Q: What does r2SCAN meta-GGA give for FrLiCuPo2 (I-4m2)?
A: The a-axis lattice constant is 4.401 angstrom, the unit-cell parameter c is 17.00 angstrom, the crystal density is 7.176 g/cm³, the average nearest-neighbor distance is 3.014 angstrom and the mean Cu–neighbor distance (4 nearest neighbors) is 2.754 angstrom.

Q: What does HSE06 hybrid DFT give for Co1 Zn5 (R32)?
A: The E_form is 0.10 eV per atom.

Q: What does r2SCAN meta-GGA give for Na2 S4 Sb1 Y1 (P2/m) (remark: doubtful)?
A: The CBM effective mass is 0.40 m0.

Q: What does r2SCAN meta-GGA give for ordered Ba0.5Ca1.5Zn (P4mm) (remark: without LO-TO splitting)?
A: The highest-frequency Γ mode without LO–TO splitting is 171 cm⁻¹.

Q: What does GGA-PBEsol give for Mg2 O7 Sr1 Zr2 (Imm2)?
A: The wavenumber of the lowest-lying optical phonon at the Brillouin zone centre (negative if imaginary) is 33.71 cm⁻¹, the average electronic part of the relative permittivity is 4.291 and the orientationally averaged refractive index in the long-wavelength limit is 2.071.

Q: What does HSE06 hybrid DFT give for Ca1 Cu1 Sc1 Te3 (Cmcm)?
A: The calculated smallest direct gap is 1.183 eV.

Task: estimate the GGA-PBEsol result for Ta2CrMnCo2 (C2/m).
Answer: volume per atom 12.6 Å3/atom

In the lab, MgGeN2 (Pna21) shows a band gap of 4.28 eV (film, optical transmittance).
Task: estimate the HSE06 hybrid DFT result for magnesium germanium nitride (MgGeN2) (R-3m) ((10-10) biaxial strain, ε = -3%).
Answer: calculated bandgap energy 3.89 eV

Task: estimate the DFT-LDA result for Ag1 Au3 Ti2 (P4mm).
Answer: magnetic moment per atom 0.00 μ_B/atom

Q: What does r2SCAN meta-GGA give for Ni2In3 (P-3m1) (+1.6% uniaxial strain along [11-20], other dimensions held)?
A: The electronic DOS in a window of about ±0.2 eV centered on the Fermi energy is 0.321 states/eV per atom, the total energy per atom referenced to zero strain is 2.450 meV/atom and the uniaxial stress (+ tensile, − compressive) is 2.617 GPa.

Task: estimate the SevenNet-l3i5 (machine-learned potential) result for ordered Pd3In1.5Ga0.5Hf (Cmmm).
Answer: volume per atom 18.0 Å3/atom

Q: What does SOGGA11 give for Si2 Sn1 (I41/amd)?
A: The E_form is 0.14 eV per atom.

Task: estimate the PET-OMAD-S (machine-learned potential) result for Ni3In2Se2 shandite (under biaxial strain of -2.25% in the (11-20) plane, other dimensions fixed).
Answer: wavenumber of the lowest-lying optical phonon at the Brillouin zone centre (negative if imaginary) 84.28 cm⁻¹

Q: What does DFT-LDA give for Au2InAl3 (P-4m2)?
A: The volume per atom is 19.1 Å3/atom.

As measured, NiWO4 (P2/c) has an ordered moment of 2.25 μB (for Ni, by neutron diffraction, on a single crystal).
Q: What does GGA-PBEsol give for wolframite nickel tungstate ((001) biaxial strain, ε = +1%) (remark: not the ground state)?
A: The largest local magnetic moment (spin contribution) is 1.536 μ_B, the total energy per atom referenced to zero strain is 1.832 meV/atom and the mean biaxial stress (tension positive) is 2.801 GPa.

Task: estimate the rMS-RPBEl result for ordered Mg0.5Zn1.5OS (C2).
Answer: hole effective mass (harmonic mean over directions) 0.598 m0

Q: What does SevenNet-l3i5 (machine-learned potential) give for SrAgPdSi2 (I-4m2)?
A: The bulk modulus K is 83 GPa.

Q: What does HSE06 hybrid DFT give for Ge3Sn3S4Se2 (P3m1) (remark: doubtful: it includes the strain energy of another functional's geometry)?
A: The E_form is -0.21 eV per atom.

Q: What does r2SCAN meta-GGA give for Ga2 Pt1 Rh3 (P2/m) ((001) biaxial strain, ε = +1%)?
A: The wavenumber of the lowest-lying optical phonon at the Brillouin zone centre (negative if imaginary) is 63.76 cm⁻¹.

Q: What does GGA-PBEsol give for Au1 Mo1 Zr2 (Fm-3m) (in the unit cell of Ti2MoAu)?
A: The electronic DOS in a window of about ±0.2 eV centered on the Fermi energy is 0.666 states/eV per atom and the average vF is 4.662 10⁵ m/s.

Task: estimate the GGA-PBEsol result for Al2 Co1 Cu1 (Pmc21).
Answer: Debye temperature ΘD from the average sound velocity 455.0 K

Q: What does GGA-PBEsol give for LaSc4 (I4/mmm) (+2.4% uniaxial strain along [001], other dimensions held) (remark: without LO-TO splitting)?
A: The highest-frequency Γ mode without LO–TO splitting is 197 cm⁻¹.

Q: What does DFT-LDA give for bismuth indate (BiInO3) (R3c) (remark: doubtful: it includes the strain energy of another functional's geometry)?
A: The E_form is -1.71 eV per atom.

Task: estimate the evGW0@r²SCAN result for Cs1 Sc1 Te2 (R-3m).
Answer: calculated bandgap energy 2.36 eV